DFT results

We ran r2SCAN on Zn2BeO3 (Imm2) and found that its shear modulus is 65 GPa and its Young's modulus is 174 GPa.
When tetragonal Pd₂Bi₃ (I4/mmm) is calculated with r2SCAN+rVV10, the magnetic moment is 0.00 μB per atom.
When monoclinic HfB₂O₅ (P2₁) is calculated with r2SCAN, the bulk modulus is 191 GPa. Experimentally, HfB2O5 (P21/c) has a bulk modulus of 223 GPa (single crystal, synchrotron single-crystal X-ray diffraction in a diamond anvil cell).
When tetragonal KAcS₂ (P4/mmm) is calculated with r2SCAN+rVV10, the calculated band gap is 0.87 eV.
We ran HSE06 on BaWS4 (I41/a) and found that its calculated band gap is 2.31 eV.
When the (010) surface of RbBiF4 (Ama2) is calculated with r2SCAN, the surface energy is 0.17 J/m².
We ran r2SCAN on a (011)-oriented surface of orthorhombic YTaRhIrSb₂ (I2₁2₁2₁) (remark: may be polar) and found that its surface energy is 1.70 J/m².
When orthorhombic KBaBiUO₇ (Imma) (temperature: 300) is calculated with Boltzmann equation in r2SCAN, the mean lattice thermal conductivity at 300 K by the Boltzmann equation in r2SCAN is 1.64 W/(m K), the lattice thermal conductivity in its worst direction at 300 K by the Boltzmann equation in r2SCAN is 1.35 W/(m K), the ratio of the best direction's lattice thermal conductivity to the worst's at 300 K by the Boltzmann equation in r2SCAN is 1.46, the mean width of the phonons, as a share of their frequency, at 300 K by the Boltzmann equation in r2SCAN is 4.29 % and the share of the lattice thermal conductivity that is tunnelling between modes at 300 K by the Boltzmann equation in r2SCAN is 25.55 %.
When rhombohedral LaB₃O₆ (lanthanum metaborate) (R3) (temperature: 300) is calculated with r2SCAN, the lattice thermal conductivity along c at 300 K by the Boltzmann equation in r2SCAN is 16.88 W/(m K).
We ran r2SCAN on orthorhombic V₅MoGeSi (Pmm2) and found that its density is 7.03 g/cm³, its energy above competing phases is 6 meV/atom, its cohesive energy is 5.14 eV/atom and its states at Fermi level is 1.12 per eV per atom.
We ran r2SCAN+rVV10 on the (210) surface of NaInSb4 (F222) (remark: may be polar) and found that its surface energy is 0.49 J/m².
When a (011̄2)-oriented surface of rhombohedral Sr₄Hf₃Si(BO₃)₈ (R3̄) is calculated with r2SCAN, the surface energy is 0.82 J/m².
We ran r2SCAN on the (101) surface of marcasite LiO2 (Pnnm) and found that its surface energy is 0.26 J/m².
We ran HSE06 on tetragonal ZnSi₃P₂ (I4̄m2) and found that its complexity factor of the electrons in HSE06 is 1.3, its electron mass in HSE06, in the lightest direction is 0.21 mₑ, its electron mass in HSE06, in the heaviest direction is 1.41 mₑ, its least vertical distance from the electrons' band to the next, near its edge, in HSE06 is 0.80 eV, its assured complexity factor of the electrons in HSE06 is 1.3 and its assured density-of-states mass of the electrons in HSE06 is 0.36 mₑ.
When MnTiO3 (Pnma) is calculated with r2SCAN+U with independent particles and r2SCAN+U's gap, at long wavelengths, the long-wave birefringence by independent particles is 0.051 and the long-wave refractive index by independent particles is 2.51. Experiment gives MnTiO3 (pyrophanite) a refractive index of 2.48 (at 589 nm, single listed index). Experiment gives MnTiO3 (pyrophanite, R-3) a size of the birefringence of 0.27 (at 589 nm).
We ran HSE06+D3 on orthorhombic BiCuS₂ (Pnma) and found that its magnetic moment is 0.00 μB per atom.
We ran r2SCAN on InSnF6 (R-3) and found that its density is 4.32 g/cm³, its energy above competing phases is 121 meV/atom, its cohesive energy is 3.95 eV/atom and its states at Fermi level is 0.20 per eV per atom.
We ran MPB, on r2SCAN+rVV10 with the gap of HSE06 on NaSiB6 (Cmcm) and found that its shortest wavelength at which a waveguide's dispersion is anomalous is 569 nm.
We ran r2SCAN on orthorhombic Sc₅Si₆ (Cmmm) and found that its density is 3.34 g/cm³, its energy above competing phases is 29 meV/atom, its cohesive energy is 5.13 eV/atom and its states at Fermi level is 0.37 per eV per atom.
When the (101) surface of Zn2PI (I-42d) is calculated with r2SCAN+rVV10, the surface energy is 0.48 J/m².
We ran r2SCAN on rhombohedral Ni₃Be₂Si₂ (R3m) and found that its magnetic moment is 0.00 μB per atom.
When orthorhombic HfO₂ (hafnium(IV) oxide) (Pbca) (window: 120 400) is calculated with r2SCAN, the scattering efficiency of the strongest Raman line between 120 and 400 cm⁻¹ is 18.0 10⁻⁹ per cm and steradian, the scattering efficiency of all the Raman lines between 120 and 400 cm⁻¹, longitudinal ones aside is 136.9 10⁻⁹ per cm and steradian, the share of the strongest Raman line between 120 and 400 cm⁻¹ in the spectrum's area is 4 % and the highest vibration at Γ, without the longitudinal shift is 797 cm⁻¹. When HfO2 (monoclinic, P21/c) is measured, the highest zone-centre phonon is 774 cm⁻¹ (highest Raman-active mode, Raman spectroscopy).
We ran r2SCAN on Hf2TiO6 (P42/mnm) and found that its volume is 11.8 Å³ per atom.
We ran r2SCAN on monoclinic MnBe₂B₂ (C2/m) and found that its bulk modulus is 149 GPa.